Computed values

With DFT (PBEsol), we obtain for scheelite-type MoPbO<sub>4</sub> a lattice constant a of 5.428 Å and a lattice constant c of 11.986 Å. Experiment gives it a = 5.421, c = 12.104 Å (scheelite type).
Calculations on alpha-As2Te3 (C2/m) with DFT (r2SCAN) yield a volume of 30.8 Å³/atom. Measurements on As2Te3 (C2/m) find a volume of 28.45 Å³/atom (diffraction).
With PBE+D3, we obtain for B2 ScIr (Pm-3m) a net magnetic moment of 0.00 μB/atom.
Calculations on phenakite-type MoLi<sub>2</sub>O<sub>4</sub> with PBE+D3 yield an electronic permittivity of 2.89.
With BEEF-vdW, we obtain for vanadium molybdenum oxide (VMoO<sub>5</sub>) (P4/n) (remark: in its own antiferromagnetic order) a net magnetic moment of 0.00 μB/atom.
Calculations on LiLuF4 (I41/a) with PET-MAD, Reuss's bound at 300 K, on a structure that the potential relaxed and DFT didn't yield a bulk modulus of 80 GPa. In the lab, it shows a bulk modulus of 85 GPa (scheelite, 298 K, Birch-Murnaghan fit, synchrotron powder XRD).
Calculations on Ni<sub>3</sub>Sn<sub>4</sub> intermetallic (C2/m) with optB88-vdW yield an isotropic shear modulus of 45.0 GPa, an isotropic Young's modulus of 117 GPa, an isotropic Poisson's ratio of 0.299, an elastic constant C11 of 170 GPa, an elastic constant C12 of 64.9 GPa and an elastic constant C13 of 59.1 GPa. As measured, it has a shear modulus of 50 GPa (293 K, from Young's modulus and Poisson's ratio measured in compression), a Young's modulus of 133.3 GPa (298 K) and a Poisson's ratio of 0.33 (static compression test).
Calculations on MnP-type RhGe with OFR2 yield a volume of 14.9 Å³/atom. In experiments on RhGe (Pnma), the volume is 15.01 Å³/atom (diffraction).
With PBE+D3, we obtain for Co2SiO4 (Pnma) (remark: D3 may have made this false) a spin moment of Co of 2.44 μB. As measured, it has an ordered moment of 3.37 μB (olivine, single crystal, for Co, 2.5 K, Co2 site (x,1/4,z), total moment, single-crystal neutron diffraction).
Calculations on Cr2GaC (P63/mmc) with optB86b-vdW yield a volume of 11.0 Å³/atom.
Calculations on skutterudite RhAs<sub>3</sub> with HSE06+D3 yield an elastic constant C33 of 284 GPa, an elastic constant C44 of 87.9 GPa and an elastic constant C66 of 87.9 GPa.
With hybrid DFT (HSE06), we obtain for olivine-type Mg<sub>2</sub>GeSe<sub>4</sub> a theoretical least direct gap of 2.60 eV. As measured, Mg2GeSe4 (Pnma) has a band gap of 2.02 eV (orthorhombic, single crystal).
Calculations on NaNO<sub>2</sub> (Imm2) with vdW-DF2 yield a formation energy of -0.98 eV/atom. As measured, it has a formation enthalpy of -359 kJ/mol, or -0.9302 eV/atom (298 K, tabulated standard enthalpy).
With vdW-DF2, we obtain for cubic spinel Ga<sub>2</sub>ZnO<sub>4</sub> (remark: without LO-TO splitting) a highest zone-center phonon frequency of 629 cm-1. In the lab, it shows a highest zone-centre phonon of 714 cm⁻¹ (Raman).
Calculations on γ-WAg<sub>2</sub>O<sub>4</sub> with optB88-vdW yield a lattice constant a of 9.404 Å. As measured, it has a = 9.335 Å (powder X-ray diffraction).
Calculations on TaFe<sub>2</sub> intermetallic (P6<sub>3</sub>/mmc) with DFT (PBE) yield a net magnetic moment of 0.26 μB/atom.
Calculations on corundum-type Ti<sub>2</sub>O<sub>3</sub> (R-3c) with revPBE yield an isotropic shear modulus of 85.0 GPa, an isotropic Young's modulus of 223 GPa, an isotropic Poisson's ratio of 0.314, an elastic constant C11 of 315 GPa, an elastic constant C12 of 143 GPa and an elastic constant C13 of 148 GPa. Experimentally, it has a shear modulus of 94.5 GPa and a Poisson's ratio of 0.303 (α-Al2O3 type, 300 K, Hill average of single-crystal constants, ultrasonic pulse).
Calculations on cobalt tin sulfide (Co<sub>3</sub>Sn<sub>2</sub>S<sub>2</sub>) (R-3m) with HSEsol yield a volume of 15.6 Å³/atom. Measurements on it find a volume of 15.54 Å³/atom (diffraction).
With PBE0, we obtain for wurtzite CdSe (P63mc) a bulk modulus of 51 GPa. In the lab, it shows a bulk modulus of 53 GPa (wurtzite).
With AM05, we obtain for hexagonal LaBr3 (P63/m) a theoretical band gap of 3.08 eV. Experimentally, it has an optical gap of 5.4 eV (10 K, synchrotron luminescence excitation spectra).
Calculations on C14 ZrAl2 (P63/mmc) with vdW-DF-cx yield a volume of 17.5 Å³/atom.
Calculations on β-AlLi with DFT (r2SCAN) yield a lattice constant a of 6.344 Å. Experiment gives it a = 6.376 Å (NaTl type, 300 K).
With hybrid DFT (HSE06), we obtain for wolframite-type WMgO<sub>4</sub> (P2/c) (remark: of the electrons alone, at long wavelengths) a refractive index of 1.97 and a birefringence of 0.181. In the lab, it shows a refractive index of 2.0478 (at 633 nm, middle principal value, prism coupler).
With hybrid DFT (HSE06), we obtain for cubic perovskite SrGeO<sub>3</sub> a theoretical least direct gap of 2.81 eV. In the lab, it shows a smallest direct gap of 3.5 eV (cubic perovskite).
With B3LYP, we obtain for Zr<sub>2</sub>Co intermetallic (I4/mcm) (remark: in its own antiferromagnetic order) a net magnetic moment of 0.00 μB/atom.
Calculations on α-TeO<sub>2</sub> (P4<sub>1</sub>2<sub>1</sub>2) with AM05 yield a volume of 15.0 Å³/atom. When it is measured, the volume is 14.66 Å³/atom (diffraction).
Calculations on aragonite-type BaCO<sub>3</sub> with hybrid DFT (HSE06) yield a lattice constant a of 6.510 Å, a lattice constant b of 5.315 Å and a lattice constant c of 8.921 Å. Experiment gives it a = 6.434, b = 5.316, c = 8.906 Å (diffraction, on the paper's own axes).
Calculations on Ce<sub>7</sub>Ni<sub>3</sub> intermetallic (P6<sub>3</sub>mc) with rev-vdW-DF2 yield a formation energy of -0.16 eV/atom.
With LAK, we obtain for CaC2 (I4/mmm) a lattice constant a of 3.887 Å and a lattice constant c of 6.413 Å. In the lab, CaC2 (I4/mmm) shows a = 3.89, c = 6.38 Å.
Calculations on sodium vanadium oxide (NaV<sub>2</sub>O<sub>4</sub>) (C2/c) with MS2 (remark: in its own antiferromagnetic order) yield a net magnetic moment of 0.00 μB/atom.
Calculations on hexagonal La2O2S (P-3m1) with RPBE yield a lattice constant a of 4.101 Å and a lattice constant c of 7.028 Å. In the lab, La2O2S (P-3m1) shows a = 4.049, c = 6.939 Å (single crystal).
With BLYP, we obtain for Li2B4O7 (I41cd) a volume of 9.9 Å³/atom. As measured, Li2B4O7 (I41cd) has a volume of 8.89 Å³/atom (diffraction).